DFT results

PET-MAD-S 1.6 (machine-learned potential) predicts that ordered GaP<sub>0.5</sub>Sb<sub>0.5</sub> [No. 160] has a volume of 24.4 Å³ per atom.
GGA-PBE gives SiSn [P63/mmc] a volume of 23.3 Å³ per atom.
GFN1-xTB (tight binding) gives ordered In<sub>0.75</sub>Ga<sub>0.25</sub>N [No. 12] (-0.8% biaxial strain parallel to (001)) a volume of 13.2 Å³ per atom.
GGA-PBEsol predicts that Ca<sub>2</sub>WTeO<sub>8</sub> [No. 82] (-1% biaxial strain parallel to (100)) has a volume of 12.8 Å³ per atom.
PET-OMat-S (machine-learned potential) predicts that Pt2Ni2SiGe3 [Pm] has a volume of 14.9 Å³ per atom.
GGA-PBEsol predicts that Nb<sub>3</sub>AlC<sub>2</sub> (niobium aluminum carbide) [No. 194] (+2% biaxial strain parallel to (0001)) has a volume of 13.5 Å³ per atom.
GGA-PBE predicts that Pt4GeSi3 [Pm] has a volume of 15.8 Å³ per atom.
MACE-MPA-0 (machine-learned potential) predicts that Ru4Pt2NiAl7 [P4mm] (-0.8% uniaxial strain along [110]) has a volume of 13.6 Å³ per atom.
BLYP gives YScInN<sub>3</sub> (yttrium scandium indium nitride) [No. 44] a volume of 13.7 Å³ per atom.
LDA predicts that PtAuNi2Si2 [P3m1] (-1.5% biaxial strain in the (0001) plane) has a volume of 13.4 Å³ per atom.
PET-OMat-S (machine-learned potential) predicts that Zn4SnGeSi2N8 [P1] (-3% biaxial strain in the (001) plane) has a volume of 11.2 Å³ per atom.
PET-OMAD-S+D3(BJ) (machine-learned potential) gives GaAlAs2 [P3m1] a volume of 22.1 Å³ per atom.
RPBE gives cubic double perovskite Ba<sub>2</sub>YNbO<sub>6</sub> a volume of 15.8 Å³ per atom. Experimentally, Ba2YNbO6 (Fm-3m) has a volume of 14.99 Å³/atom (diffraction).
WC predicts that TaAgO<sub>3</sub> (tantalum silver oxide) [No. 221] has a volume of 12.5 Å³ per atom. When TaAgO3 (R3c) is measured, the volume is 12.10 Å³/atom (diffraction).
GGA-PBE gives W<sub>5</sub>Mo intermetallic [No. 65] (-2% [100] uniaxial strain) a volume of 15.9 Å³ per atom.
rev-vdW-DF2 predicts that VOCl [No. 13] has a volume of 15.4 Å³ per atom. Measurements on VOCl (Pmmn) find a volume of 16.44 Å³/atom (diffraction).
optB88-vdW predicts that ordered CoGe<sub>0.25</sub>Si<sub>0.75</sub> [No. 4] has a volume of 12.3 Å³ per atom.
PBE+D3(BJ) predicts that Al<sub>4</sub>Te<sub>2</sub>SeS [No. 156] (-2% [1-100] uniaxial strain) has a volume of 26.2 Å³ per atom.
GGA-PBEsol predicts that In<sub>3</sub>NAsSb [No. 156] has a volume of 25.4 Å³ per atom.
MACE-MPA-0 (machine-learned potential) gives SrCaHf2O6 [P4/mmm] a volume of 14.0 Å³ per atom.
PBE+D3(BJ) gives ordered Hf<sub>0.5</sub>Zr<sub>0.5</sub>S<sub>2</sub> [No. 164] (+0.8% biaxial strain parallel to (0001)) a volume of 21.9 Å³ per atom.
PET-OMat-S (machine-learned potential) predicts that HfWO<sub>4</sub> (hafnium tungsten oxide) [No. 31] (+2.4% biaxial strain parallel to (001)) (remark: doubtful: it relaxed to a cell whose proportions differ from the given one's by over 8%) has a volume of 12.7 Å³ per atom.
SevenNet-0 (machine-learned potential) gives ordered W<sub>0.5</sub>Mo<sub>0.5</sub>N [No. 9] a volume of 10.4 Å³ per atom.
GGA-PBEsol predicts that trigonal Te (+1.6% [11-20] uniaxial strain) has a volume of 31.9 Å³ per atom. As measured, unstrained Te (P3121) has a volume of 33.94 Å³/atom (diffraction).
PET-MAD-S 1.6+D3(BJ) (machine-learned potential) gives GeSiO4 [P21/c] (+0.75% uniaxial strain along [001]) a volume of 8.5 Å³ per atom.
PET-OMAD-S (machine-learned potential) gives Ta<sub>2</sub>W<sub>3</sub>Ge<sub>5</sub>Si<sub>5</sub> [No. 8] (-1.2% [010] uniaxial strain) a volume of 14.4 Å³ per atom.
GFN1-xTB (tight binding) predicts that ordered MoS<sub>0.5</sub>Se<sub>1.5</sub> [No. 156] (+0.75% biaxial strain parallel to (0001)) (remark: doubtful: it relaxed to a cell whose proportions differ from the given one's by over 8%) has a volume of 19.9 Å³ per atom.
GGA-PBE gives MgSnSTe [P4/mmm] a volume of 26.0 Å³ per atom.
r²SCAN predicts that Sr<sub>2</sub>CrN<sub>3</sub> (strontium chromium nitride) [No. 2] (6 GPa) has a volume of 14.8 Å³ per atom. In experiments on Sr2CrN3 (P-1) at ambient pressure, the volume is 15.60 Å³/atom (173 K, diffraction).
PET-OMAD-S (machine-learned potential) predicts that Y<sub>3</sub>In<sub>2</sub>Al<sub>2</sub>GaN<sub>8</sub> [No. 8] (-2.4% [100] uniaxial strain) has a volume of 11.7 Å³ per atom.
MACE-MPA-0 (machine-learned potential) gives CuCo<sub>3</sub> intermetallic [No. 123] a volume of 11.2 Å³ per atom.
RPBE+D3 gives ZnSe (zinc selenide) (+1% biaxial strain parallel to (001)) a volume of 23.0 Å³ per atom. Measurements on unstrained ZnSe (F-43m) find a volume of 22.76 Å³/atom (diffraction).